Al$_{2}$GaMn [I4/mmm] was studied in LDA, where its minimum optical phonon frequency ω$_{min}$ at the Γ point (imaginary modes negative) equals 179.2 cm^-1.
Within mBEEF, F$_{6}$MnPbZn [P312] is found to have a theoretical E$_{g}$ of 3.0 eV.
Co$_{2}$IrSc [P4/mmm] (fixed ScIrRh$_{2}$ cell) was studied in PBEsol, where its net spin moment equals 0.7 Bohr magnetons per atom.
GeHfSeTe$_{3}$ [Cmc2$_{1}$] was studied in HSE06+D3(BJ), where its theoretical smallest valence-to-conduction band gap at the same k-point equals 1.124 eV.
Within HSE06, Fe3Mn2Pt4Ni3 [P2/m] (remark: not the ground state) is found to have a theoretical E$_{g}$ of 0.0 eV.
Au$_{3}$Ni$_{4}$ [I4/mmm] (magnetic ordering: ferromagnetic) was studied in PBEsol, where its volume equals 13 Å³/atom.
Within rSCAN, BaGa$_{2}$O$_{6}$Sn [P4/mmm] (remark: doubtful: it includes the strain energy of another functional's geometry) is found to have an E$_{f}$ of -1.8 eV per atom.
Within HSE06, InZr$_{2}$ [Cmcm] (fixed Ti$_{2}$In cell) is found to have a mean density of states in a window of roughly ±0.2 eV centred on E$_{F}$ of 0.559 states/eV per atom.
Within WC, Mn$_{2}$NiPdSb$_{2}$ [R3m] is found to have a net spin moment of 1.3 Bohr magnetons per atom.
KLa$_{2}$NbO$_{6}$ [C2/m] was studied in r2SCAN, where its volume equals 16 Å³/atom.
NbPtS$_{2}$SeTe [P1] (P1-type order, 80% pairs of dissimilar atoms) was studied in BEEF-vdW, where its mean density of states in a window of roughly ±0.4 eV centred on E$_{F}$ equals 0.492 states/eV per atom.
Within r2SCAN, IrTe$_{3}$Y$_{4}$ [Cmmm] (ordered, space group P2/m) is found to have a cell parameter a of 8.843 Å, a b lattice parameter of 12.31 Å, a lattice parameter c of 4.219 Å, a mass density of 6.729 g cm⁻³ and a nearest-neighbor distance averaged over all atoms of 2.930 Å.
Within r2SCAN, GeLiLuNi [F$\bar{4}$3m] is found to have a volume of 15 Å³/atom.
RbPuCO5 [P63/mmc] was studied in MACE-MPA-0 (machine-learned potential) (remark: without LO-TO splitting), where its highest optical phonon frequency at Γ equals 1458 cm^-1.
Within PBEsol, CuCo5 [Cmmm] (+0.75% biaxial strain in the (100) plane) is found to have a net spin moment of 1.3 Bohr magnetons per atom.
Within rev-vdW-DF2, O$_{2}$S$_{3}$Sb$_{3}$ [I4/mmm] ((001) plane strained biaxially by -4.5%) is found to have a volume of 18 Å³/atom.
As measured, unstrained NbGe2 (CrSi2 type, P6222) has a band gap of 0 eV (metallic, no gap). NbGe2 [I4/mmm] (-1.5% biaxial strain in the (001) plane) was studied in HISS, where its theoretical E$_{g}$ equals 0.0 eV.
CdO$_{6}$Pb$_{2}$Se [Fm$\bar{3}$m] was studied in HSE06, where its theoretical E$_{g}$ equals 2.2 eV.
Cu$_{2}$Pt$_{5}$Zr [I4/mmm] was studied in SevenNet-l3i5 (machine-learned potential) (remark: without LO-TO splitting), where its highest optical phonon frequency at Γ equals 199 cm^-1.
Within optB86b-vdW, CdPbCl6 [R-3] (remark: doubtful) is found to have a harmonic mean of the directional hole effective masses of 2.251 m0.
When NpOs2 (Fd-3m) is measured, the ordered moment is 0.4 μB (polycrystal, for Np, Mössbauer hyperfine field). NpOs$_{2}$ [Fd$\bar{3}$m] was studied in HSE06, where its mean density of states in a window of roughly ±0.2 eV centred on E$_{F}$ equals 0.780 states/eV per atom and its largest single-site spin moment (m$_{max}$) equals 3.480 μB.
Within PET-OMat-S (machine-learned potential), CrGa$_{3}$Mn$_{2}$ [P4/mmm] (remark: not the ground state) is found to have an E$_{f}$ of -0.1 eV per atom.
KNbO3 [Pm-3m] (at 4 GPa) was studied in PBEsol, where its CBM effective mass equals 0.37 m0.
Within MS2, AuCu$_{2}$GaS$_{4}$ [I$\bar{4}$2m] ((001) plane strained biaxially by +2%) is found to have a R at 589 nm of 4.254 %, an index of refraction n for 589 nm light of 1.418, an imaginary part of the refractive index at 589 nm of 0.278, an index of refraction n for 193 nm light of 2.090 and an imaginary part of the refractive index at 193 nm of 1.356.
Within HSE06, F$_{9}$GaSc$_{2}$ [P$\bar{3}$m1] (ε_[0001] = -1.2%, uniaxial) is found to have a cell parameter a of 5.617 Å, a lattice parameter c of 6.776 Å, a mass density of 2.966 g cm⁻³, a nearest-neighbor distance averaged over all atoms of 1.943 Å, a shortest Sc nearest-neighbour distance of 2.010 Å and a first-shell Sc bond distance (max.) of 2.024 Å.
As measured, CdSe (phase not stated) has a band gap of 1.7 eV (n-type electrode). Within HSEsol, B1 CdSe (remark: doubtful) is found to have a theoretical E$_{g}$ of 0.2 eV.
Within LDA, C$_{16}$H$_{22}$O$_{8}$ [P$\bar{1}$] (at a pressure of 1 GPa) is found to have a theoretical smallest valence-to-conduction band gap at the same k-point of 2.580 eV.
Within vdW-DF2, MgMnCu4Cd2 [P4/mmm] is found to have a net spin moment of 0.0 Bohr magnetons per atom.
AuC$_{2}$GeMo$_{4}$ [P$\bar{6}$m2] (ε_[11$\bar{2}$0] = -2.4%, uniaxial) was studied in HSE06, where its volume equals 13 Å³/atom.
Within MACE-MPA-0 (machine-learned potential), AgCs$_{3}$Ge$_{4}$ [Pmmn] is found to have a bulk modulus B of 16 GPa.
Nb2AsP [Cm] was studied in r2SCAN, where its volume equals 17 Å³/atom.
SSe$_{3}$SnZr [Cm] (+1.6% biaxial (100) strain at constant perpendicular cell length) was studied in LDA, where its mean density of states in a window of roughly ±0.2 eV centred on E$_{F}$ equals 0.267 states/eV per atom.